Crystal	Space group	System	Functional	Result	observed
In4P3As	I-42m	-	DFT (r2SCAN)	elastic stiffness constant C$_{13}$ 51.17 GPa; elastic stiffness constant C$_{33}$ 94.12 GPa; elastic stiffness constant C$_{44}$ 44.36 GPa; Poisson's ratio (Hill) 0.283; empirically estimated Vickers hardness 5.010 GPa; longitudinal sound speed in the polycrystalline material 4.718 km s⁻¹	-
Mg$_{3}$Cd$_{3}$SeTe$_{5}$	P3m1	-	DFT (PBEsol)	elastic stiffness constant C$_{13}$ 28.41 GPa; elastic stiffness constant C$_{33}$ 64.88 GPa; elastic stiffness constant C$_{44}$ 10.67 GPa; Poisson's ratio (Hill) 0.360; longitudinal sound speed in the polycrystalline material 3.450 km s⁻¹; polycrystalline transverse sound velocity 1.615 km s⁻¹	-
HfZrCN	P4/mmm	-	DFT (r2SCAN)	elastic stiffness constant C$_{13}$ 111.5 GPa; elastic stiffness constant C$_{33}$ 556.8 GPa; elastic stiffness constant C$_{44}$ 184.8 GPa; Poisson's ratio (Hill) 0.196; longitudinal sound speed in the polycrystalline material 7.246 km s⁻¹; polycrystalline transverse sound velocity 4.455 km s⁻¹	-
Zn$_{3}$STe$_{2}$	P3m1	-	DFT (PBE)	elastic stiffness constant C$_{13}$ 28.27 GPa; elastic stiffness constant C$_{33}$ 95.30 GPa; elastic stiffness constant C$_{44}$ 21.00 GPa; Poisson's ratio (Hill) 0.292; longitudinal sound speed in the polycrystalline material 3.999 km s⁻¹; polycrystalline transverse sound velocity 2.168 km s⁻¹	-
TiSi$_{3}$C$_{4}$	P$\bar{4}$m2	-	DFT (PBEsol)	elastic stiffness constant C$_{13}$ 138.3 GPa; elastic stiffness constant C$_{33}$ 342.9 GPa; elastic stiffness constant C$_{44}$ 74.87 GPa; Poisson's ratio (Hill) 0.299; longitudinal sound speed in the polycrystalline material 9.854 km s⁻¹; polycrystalline transverse sound velocity 5.272 km s⁻¹	-
ReSTe	R3m	-	PBE+D3(BJ)	elastic stiffness constant C$_{13}$ 33.81 GPa; elastic stiffness constant C$_{33}$ 65.39 GPa; elastic stiffness constant C$_{44}$ 8.02 GPa; Poisson's ratio (Hill) 0.311	-
Al$_{2}$CS	P3m1	-	DFT (LDA)	elastic stiffness constant C$_{13}$ 34.23 GPa; elastic stiffness constant C$_{33}$ 182.8 GPa; elastic stiffness constant C$_{44}$ 40.82 GPa; Poisson's ratio (Hill) 0.246; longitudinal sound speed in the polycrystalline material 8.254 km s⁻¹; polycrystalline transverse sound velocity 4.791 km s⁻¹	-
vanadium borate	R$\bar{3}$c	on the lattice of AlBO3	DFT (PBE)	elastic stiffness constant C$_{13}$ 224.7 GPa; elastic stiffness constant C$_{33}$ 316.4 GPa; elastic stiffness constant C$_{44}$ 116.8 GPa; maximum local spin moment 1.508 μB; Poisson's ratio (Hill) 0.333; longitudinal sound speed in the polycrystalline material 9.983 km s⁻¹	-
δ′-niobium nitride	P6$_{3}$/mmc	started as NiAs type	DFT (r2SCAN)	elastic stiffness constant C$_{13}$ 160.6 GPa; elastic stiffness constant C$_{33}$ 789.1 GPa; elastic stiffness constant C$_{44}$ 264.4 GPa; structural energy difference relative to the P63/mmc form 181.6 meV/atom; Poisson's ratio (Hill) 0.264; longitudinal sound speed in the polycrystalline material 8.300 km s⁻¹	NbN (hexagonal epsilon-NbN, P63/mmc): Poisson's ratio = 0.272 (ceramic, 300 K, ultrasonic interferometry), longitudinal speed of sound = 8.77 km/s (ceramic, 300 K, ultrasonic interferometry)
Nb2SiC	P4/mmm	-	DFT (r2SCAN)	elastic stiffness constant C$_{13}$ 81.26 GPa; elastic stiffness constant C$_{33}$ 444.0 GPa; elastic stiffness constant C$_{44}$ 84.29 GPa; Poisson's ratio (Hill) 0.256; longitudinal sound speed in the polycrystalline material 7.395 km s⁻¹; polycrystalline transverse sound velocity 4.233 km s⁻¹	-
ordered Hg$_{0.5}$Zn$_{0.5}$S	P3m1	-	DFT (LDA)	elastic stiffness constant C$_{13}$ 53.06 GPa; elastic stiffness constant C$_{33}$ 139.4 GPa; elastic stiffness constant C$_{44}$ 21.02 GPa; Poisson's ratio (Hill) 0.353; longitudinal sound speed in the polycrystalline material 4.038 km s⁻¹; polycrystalline transverse sound velocity 1.925 km s⁻¹	-
Al$_{3}$As$_{2}$Sb	P3m1	-	DFT (PBEsol)	elastic stiffness constant C$_{13}$ 34.36 GPa; elastic stiffness constant C$_{33}$ 127.1 GPa; elastic stiffness constant C$_{44}$ 30.64 GPa; Poisson's ratio (Hill) 0.269; empirically estimated Vickers hardness 5.288 GPa; longitudinal sound speed in the polycrystalline material 5.316 km s⁻¹	-